DFT results

Task: estimate the mBEEF result for monoclinic C$_{10}$H$_{24}$P$_{2}$O$_{4}$ (space group #12).
Answer: electron effective mass 2.10 electron masses

Q: What does MACE-MPA-0 (machine-learned potential) give for rhombohedral Al$_{2}$Co$_{4}$FeW (space group #166) (remark: without LO-TO splitting)?
A: The highest zone-center phonon is 326 cm⁻¹.

Task: estimate the DFT-r2SCAN result for tetragonal Al$_{6}$ScCa (space group #123) (+3% biaxial strain parallel to (001), zero out-of-plane strain).
Answer: mean distance to the nearest neighbour 2.971 Å, shortest distance from Sc to its first shell of neighbours 2.945 Å and longest distance from Sc to its first shell of neighbours 3.047 Å

Experiment gives BiTe (Fm-3m) a = 6.47 Å (halite, 298 K). Experiment gives BiTe (tsumoite, P-3m1) a density of 8.16 g/cm³ (measured specific gravity).
Q: What does DFT-r2SCAN give for cubic BiTe (space group #225)?
A: The lattice constant a is 6.469 Å, the density is 8.259 g/cm³, the mean distance to the nearest neighbour is 3.234 Å, the shortest distance from Te to its first shell of neighbours is 3.234 Å and the longest distance from Te to its first shell of neighbours is 3.234 Å.

In the lab, unstrained CaO (Fm-3m) shows a volume of 13.97 Å³/atom (293 K, diffraction).
Q: What does PET-OMAD-S (machine-learned potential) give for rock-salt CaO (space group #225) (+2.4% strain applied along the [110] axis)?
A: The volume is 14 Å³ per atom.

Task: estimate the DFT-r2SCAN result for Y2Ni3MnGe4 (space group P-4m2) (-2.4% biaxial strain in the (001) plane) (remark: doubtful).
Answer: spin polarisation near the Fermi level 11.46 % and energy relative to the unstrained cell 10.29 meV/atom

Task: estimate the DFT-PBEsol result for hexagonal SnZnSr (space group #187).
Answer: volume 28 Å³ per atom

Task: estimate the rVV10 result for triclinic C$_{18}$H$_{12}$Br$_{4}$ (space group #2).
Answer: shear modulus (Hill average) 3.80 GPa, Young's modulus (Hill average) 10.37 GPa and Poisson's ratio (Hill average) 0.364

Task: estimate the DFT-PBEsol result for tetragonal Sn$_{2}$LiLu (space group #129) (same cell size and shape as LuZnSn$_{2}$).
Answer: density of states within about 0.2 eV of the Fermi level 0.495 states/eV per atom

Task: estimate the DFT-HSE06 result for orthorhombic Fe$_{3}$MnB$_{4}$ (space group #25).
Answer: calculated band gap 0.0 eV

Task: estimate the PET-OMAD-S+D3(BJ) (machine-learned potential) result for tetragonal BiZnK (space group #129).
Answer: lowest optical phonon at the zone centre (negative if imaginary) 27.11 cm⁻¹

Q: What does DFT-HSE06 give for YAuOS (space group Cmme) (+2% biaxial strain in the (001) plane)?
A: The longest distance from Y to its first shell of neighbours is 2.267 Å and the strain normal to the (001) plane is -1.969 %.